{"compound": "rhombohedral PbSc2RuO6", "space_group": "R3", "system": "+1% biaxial strain in the (0001) plane", "method": "DFT-LDA", "N(E) within ~0.2 eV of E_F [states/eV per atom]": 0.497, "spin polarisation in the vicinity of the Fermi level [%]": -90.78, "largest atomic spin magnetic moment [μB]": 1.371}
{"compound": "rhombohedral Ti2ZnAl3", "space_group": "R-3m", "method": "r²SCAN", "remark": "doubtful: a missing or small moment may come from starting with too little spin, or none; without LO-TO splitting", "ω_max(Γ) [cm-1]": 545}
{"compound": "cubic Sr4Br7Cl", "space_group": "P-43m", "method": "GGA-PBEsol", "formation energy from the elements [eV/atom]": -2.3}
{"compound": "cubic barium hexafluorogermanate (BaGeF6)", "space_group": "Fm-3m", "method": "PET-MAD-S 1.6 (machine-learned potential)", "B_0 [GPa]": 49}
{"compound": "hexagonal LiCu6In", "space_group": "P-6m2", "method": "HSE", "frequency of the lowest Γ-point optical mode (negative values denote imaginary frequencies) [cm-1]": 80.45}
{"compound": "trigonal Al6P2AsSb3", "space_group": "P3m1", "system": "-1.5% biaxial strain in the (11-20) plane", "method": "PET-OMAD-S (machine-learned potential)", "frequency of the lowest Γ-point optical mode (negative values denote imaginary frequencies) [cm-1]": 33.41}
{"compound": "tetragonal HfNi2Si2", "space_group": "I4/mmm", "system": "+1% uniaxial strain along [001]", "method": "GGA-PBEsol", "N(E) within ~0.2 eV of E_F [states/eV per atom]": 0.555, "unscreened plasma energy averaged over polarisation directions [eV]": 5.338, "unscreened plasma energy in the basal plane [eV]": 4.630, "c-axis Drude plasma frequency [eV]": 6.529, "mean ρ_0 × λ over crystal directions [10⁻¹⁶ Ω m²]": 9.668, "ρ_0λ within the basal plane [10⁻¹⁶ Ω m²]": 11.80}
{"compound": "cubic Pt2AgSn", "space_group": "Fm-3m", "method": "DFT-LDA", "formation energy from the elements [eV/atom]": -0.2}
{"compound": "TeO2", "space_group": "Fdd2", "expt.": "TeO2 (P41212): volume = 14.70 Å³/atom (diffraction)", "method": "PET-MAD-S 1.6 (machine-learned potential)", "atomic volume [Å³ per atom]": 16}
{"compound": "trigonal Cd3Zn3SeTe5", "space_group": "P3m1", "system": "at 1 GPa", "method": "GGA-PBEsol", "atomic volume [Å³ per atom]": 29}
{"compound": "orthorhombic In3Al2P2As3", "space_group": "Imm2", "method": "GGA-PBEsol", "remark": "doubtful", "ε(0)": 14}
{"compound": "rhombohedral ScCd3AlO6", "space_group": "R3m", "system": "on the lattice of ScZn3AlO6", "method": "evGW0@PBEsol", "computed E_g^dir [eV]": 2.486}
{"compound": "Rb4GaI5", "space_group": "I4", "method": "HSE", "computed E_gap [eV]": 4.1}
{"compound": "orthorhombic Au2GeSSe2", "space_group": "Cmc21", "method": "PET-OMat-S (machine-learned potential)", "remark": "doubtful: it relaxed to a cell whose proportions differ from the given one's by over 8%", "atomic volume [Å³ per atom]": 31}
{"compound": "monoclinic Pb4Se2STe", "space_group": "Cm", "system": "+2% uniaxial strain along [001], other dimensions held", "method": "HISS+SOC", "strain energy [meV/atom]": 1.825, "stress along the uniaxial loading direction (positive for tension) [GPa]": 0.568}
{"compound": "cubic lithium thiophosphate (Li3PS4)", "space_group": "I-43m", "method": "GGA-PBEsol", "remark": "without LO-TO splitting", "ω_max(Γ) [cm-1]": 534}
{"compound": "tetragonal NaLiPbGeS4", "space_group": "I-4", "method": "PET-OMat-S (machine-learned potential)", "atomic volume [Å³ per atom]": 23}
{"compound": "hexagonal BaHSI", "space_group": "P63mc", "method": "GGA-PBEsol", "computed E_gap [eV]": 3.7}
{"compound": "Mn2PtGe", "space_group": "P4/mmm", "method": "SCAN", "remark": "doubtful: it includes the strain energy of another functional's geometry", "formation energy from the elements [eV/atom]": -0.4}
{"compound": "monoclinic Mg2SrWO6", "space_group": "C2/m", "method": "GGA-PBEsol", "computed E_gap [eV]": 3.0}
{"compound": "tetragonal TiZrMo2Si2", "space_group": "I4mm", "system": "on the lattice of TiZrTa2Si2", "method": "HSE", "computed E_gap [eV]": 0.0}
{"compound": "tetragonal MgCo2Al3", "space_group": "P4/mmm", "method": "r²SCAN", "atomic volume [Å³ per atom]": 14}
{"compound": "trigonal Zn4SSe3", "space_group": "P3m1", "system": "at 6 GPa", "method": "TPSS", "computed E_gap [eV]": 1.8}
{"compound": "rhombohedral Sn5S2Se2Te", "space_group": "R3m", "method": "r²SCAN", "frequency of the lowest Γ-point optical mode (negative values denote imaginary frequencies) [cm-1]": 29.80}
{"compound": "monoclinic K4HClBr2", "space_group": "P2/m", "system": "+0.75% biaxial strain in the (001) plane", "method": "r²SCAN", "atomic volume [Å³ per atom]": 32}
{"compound": "monoclinic CdZn3Se2STe", "space_group": "Cm", "method": "Stillinger-Weber (force field)", "VRH shear modulus G [GPa]": 32.73, "polycrystalline Young's modulus (Hill) [GPa]": 85.36, "maximum phonon frequency at Γ (simulation cell) [cm-1]": 409.7, "alloy formation enthalpy from the Cm parent compounds CdZn3S3Te and CdZn3Se3Te [meV/atom]": 5.035, "Poisson's ratio (Hill)": 0.304, "longitudinal wave velocity of the polycrystalline aggregate [km/s]": 4.693}
{"compound": "rhombohedral In3AlSe6", "space_group": "R3", "system": "on the lattice of In3AlS6", "method": "MACE-MPA-0 (machine-learned potential)", "remark": "without LO-TO splitting", "ω_max(Γ) [cm-1]": 340}
{"compound": "WVC2", "space_group": "R-3m", "method": "HSE", "computed E_gap [eV]": 0.0}
{"compound": "tetragonal Sr4Ir4AlSnSi2", "space_group": "I4mm", "method": "GGA-PBEsol", "longitudinal wave velocity of the polycrystalline aggregate [km/s]": 3.642, "polycrystalline shear wave velocity [km/s]": 2.226, "elastic-constant Debye temperature T_D [K]": 256.9}
{"compound": "LuSBr", "space_group": "Pmmn", "method": "HISS", "computed E_g^dir [eV]": 4.308}
{"compound": "trigonal Ga5Al3TeSe7", "space_group": "P3m1", "system": "-1.5% biaxial strain in the (0001) plane", "method": "PET-OMat-S+D3(BJ) (machine-learned potential)", "strain energy [meV/atom]": 3.876, "avg. in-plane stress (+ = tension) [GPa]": -1.697}
{"compound": "trigonal Ga2AlAs3", "space_group": "P3m1", "system": "+2.4% biaxial strain in the (0001) plane", "method": "HSE", "computed E_g^dir [eV]": 1.104, "strain energy [meV/atom]": 13.67, "avg. in-plane stress (+ = tension) [GPa]": 3.812}